With PBEsol+DMFT at 600 K with a fixed double counting, paramagnetic, we obtain for Al5Mn (C2/m) a paramagnet's gap by DMFT of 0.0 eV, a mass enhancement by DMFT of 3.31, an electronic heat capacity coefficient γ by DMFT, per formula unit of 47.1 mJ/(mol K²), an instantaneous local moment by DMFT of 2.662 μB and a lasting local moment by DMFT of 1.98 μB.
With G0W0 with spin-orbit coupling, we obtain for Hg2Cd2TeS3 (C2) a computed band gap of 1.0 eV.
Calculations on RuYCaSrO6 (Pc) with r2SCAN yield a largest atomic moment of 1.60 μB, a magnetisation of 0.00 T and a lead of parallel spins over the best other order of -29 meV per magnetic atom.
With r2SCAN+rVV10, we obtain for CuLa2KSe4(131) surface (Cmcm) a surface energy of 0.6 J/m².
Calculations on Ca3Al2O6 (C3A) (I4/mmm) with derived from r2SCAN and from AFQMC on cohesion (with the RPA's size correction) yield a cohesive energy per volume by AFQMC of 0.514 eV/Å³.
With r2SCAN, we obtain for GaTi5Sb2 (I4/mcm) a formation energy of -0.6 eV per atom.
With r2SCAN+rVV10, we obtain for Ca4N2S (Pnma) a shear modulus of 47 GPa and a Young's modulus of 117 GPa.
Calculations on AgLi2AsS4 (I-42m) with r2SCAN yield a bulk modulus of 40 GPa.
With r2SCAN+rVV10, we obtain for Ag2SeO4 (silver(I) selenate) (Fddd) a volume of 14 Å³ per atom. As measured, it has a volume of 14.60 Å³/atom (diffraction).
With r2SCAN, we obtain for Sr2Au6Ga3 (R-3c) a net magnetic moment of 0.0 μB per atom.
Calculations on MnFeAl12 (Amm2) with r2SCAN+DMFT at 600 K with a fixed double counting, paramagnetic yield a paramagnet's gap by DMFT of 0.0 eV, a mass enhancement by DMFT of 1.13, an electronic heat capacity coefficient γ by DMFT, per formula unit of 10.1 mJ/(mol K²), an instantaneous local moment by DMFT of 1.832 μB and a lasting local moment by DMFT of 0.18 μB.
With r2SCAN, we obtain for AlTh3C3(110) surface (P4/mmm) a work function of 2.5 eV.
With r2SCAN, we obtain for Al13Mn2(1-10) surface (P-1) a surface energy of 1.2 J/m².
With r2SCAN, we obtain for the (001) surface of orthorhombic CaZrO3 (Pnma) a surface energy of 1.3 J/m².
With diffusion Monte Carlo on cohesion (with LDA's fixed nodes), we obtain for Mg2TeSe (P-4m2) a cohesive energy by diffusion Monte Carlo of 3.30 eV per atom.
Calculations on CsCl-type potassium bromide with r2SCAN yield a volume of 31 Å³ per atom. In experiments on KBr (Fm-3m), the volume is 35.69 Å³/atom (diffraction).